Simulation summary

| crystal | space group | case | experiment | functional | remark | result |
|---|---|---|---|---|---|---|
| (0 0 1) Co2PtNi8 surface | C2/m | film thickness 16.1 Å | - | vdW-DF-C09 | doubtful: it includes the strain energy of another functional's geometry | surface energy per unit area 3.52 J/m² |
| Sc3In2AlN6 | Pm | neutral nitrogen vacancy (site 6 of 6), 48-atom cell, chemical potentials of the pure elements | - | PET-OMat-S (machine-learned potential) | - | defect formation energy 1.55 eV |
| Hf2TaS5Te | Cm | 2D sheet, number of layers: 1 | - | HSEsol | - | theoretical electronic band gap 0.00 eV |
| SrGeF6 | Fm-3m | - | - | HSE06 | - | formation enthalpy -3.21 eV atom⁻¹ |
| Zn3GaO4 | I-42m | - | - | r²SCAN | - | length of lattice vector a 4.598 Å; lattice constant c 9.179 Å |
| KGa | Pnma | (010) surface, 8.9 Å film | - | mTASK | - | electron affinity 1.26 eV |
| ordered Ta0.5Nb1.5S5 | P1 | - | - | r²SCAN | - | mean bond length at the Nb site for 6-fold coordination 2.520 Å |
| Ti8Al3 | C2/m | indium incorporated on the aluminum sublattice (next to 12 Ti), 1 of 9 replaced | - | HSE06 | - | energy of substitution 0.37 eV |
| CoMn | Pm-3m | - | - | r²SCAN | - | R at 589 nm 44.21 %; n(589 nm) 3.914; k at 589 nm 1.978; n(193 nm) 0.876; k at 193 nm 2.059 |
| L12 Pd3Sn | - | zirconium incorporated on the palladium sublattice, 1 of 24 replaced | - | PET-OMAD-S (machine-learned potential) | - | energy of substitution -0.54 eV |
| Ca3FeO | Pm-3m | - | - | PET-OMat-S (machine-learned potential) | - | arithmetic mean of the Voigt and Reuss shear moduli 26.48 GPa; Young's modulus (Voigt–Reuss–Hill average) 65.12 GPa; c11 65.87 GPa; c12 27.28 GPa; c44 32.73 GPa; Hill-averaged Poisson ratio 0.230 |
| Ti5Cu3 | Im-3m | - | - | r²SCAN | - | cell volume per atom 14.8 Å3/atom |
| CaO | - | arsenic incorporated on the oxygen sublattice, 1 of 16 replaced | - | r²SCAN+D3(BJ)-ATM | - | energy of substitution 8.35 eV |
| (1 0 0) Fe2PdAl2B2 surface | Cmmm | film thickness 4.3 Å | - | r²SCAN | - | WF 4.49 eV |
| PbClI | P3m1 | sheet, 3 layers | - | rev-vdW-DF2 | - | theoretical electronic band gap 2.39 eV |
| skippenite (Bi2Se2Te) | - | hafnium incorporated on the bismuth sublattice, 1 of 14 replaced | undoped Bi2Se2Te (alloy, R-3m): band gap = 0.25 eV (ARPES at 10-80 K) | HSE06 | - | theoretical largest energy gap near the Fermi level 1.410 eV; theoretical HOMO-LUMO energy gap ΔE_HL 0.000 eV |